[PBE] Ge3Si in R3m, rhombohedral, (11-20) slab, hydrogen-terminated film, 10.0 Å thick: EA = 3.59 eV
[r2SCAN+D3(BJ)] W2MoS5Se, neutral S-on-W antisite (next to 5 S and 1 Se) in a sheet, 27-atom cell (remark: doubtful): EA = 4.95 eV
[PBE] LaLuO3, (11-20) film, about 8 Å thick (on the ordered crystal's own axes): EA = 1.38 eV
[PBEsol+U] Cu2InAlO4 in P-3m1, trigonal, (11-20) slab, thickness t = 6.1 Å: EA = 4.30 eV
[PBE0@PBE] InGa3P4 in Cm, monoclinic, (010) slab, thickness t = 9.8 Å: EA = 3.75 eV
[HSE06] ScInN2 in P4/mmm, tetragonal, (110) slab, thickness t = 6.9 Å: EA = 3.71 eV
[HSE03] yttrium hafnate in C2/m, monoclinic, (010) slab, thickness t = 4.7 Å: EA = 1.68 eV
[revPBE] zinc selenide, (110) slab, thickness t = 11.8 Å: EA = 3.49 eV [observed: electron affinity 4.12 eV ((110) face, photoemission ionisation energy minus band gap)]
[HSE06@PBE] HgZnSSe in P3m1, trigonal, (11-20) slab, thickness t = 8.1 Å: EA = 4.21 eV
[r2SCAN] AlInO3 in P6_3/mmc, hexagonal, (10-10) slab, thickness t = 11.4 Å: EA = 3.87 eV
[r2SCAN+D4] lithium hydroxide in P4/nmm, tetragonal, freestanding sheet, 1 monolayer: EA = 0.71 eV
[PBE] GaAlO3 in R-3, rhombohedral, (0001) slab, thickness t = 8.8 Å: EA = 2.84 eV